DFT results

MS2 predicts that Li$_2$AgAsS$_4$ in I$\bar{4}$2m has an average electron effective mass of 0.60 m_e.
vdW-DF predicts that SrAgSn$_3$ in I4mm (remark: without LO-TO splitting) has a highest Γ-point phonon frequency of 159 cm-1.
B3LYP gives Cs2NaAlF6 in Fm-3m a V/N of 16.7 Å³ per atom. When Cs2NaAlF6 (R-3m) is measured, the volume is 16.42 Å³/atom (diffraction).
MACE-MPA-0 (machine-learned potential) predicts that ZrPt$_7$ in Fm$\bar{3}$m has a ΔH$_f$ of -0.49 eV/atom.
PBEsol predicts that CaZnO$_2$ in Cmcm has a ΔH$_f$ of -2.19 eV/atom.
PET-MAD-S 1.6 (machine-learned potential) gives In$_4$As$_3$Sb in R3m a V/N of 30.0 Å³ per atom.
PBEsol gives Cd$_4$SnSb in P4/mmm (on the lattice of Mg4SnSb) a ρ$_0$ × λ (∥ c) of 15.28 10⁻¹⁶ Ω m².
BEEF-vdW gives Cr$_3$PtN in Pm$\bar{3}$m (remark: not the ground state; doubtful) a lowest zone-center optical phonon frequency (negative if imaginary) of -99.27 cm-1.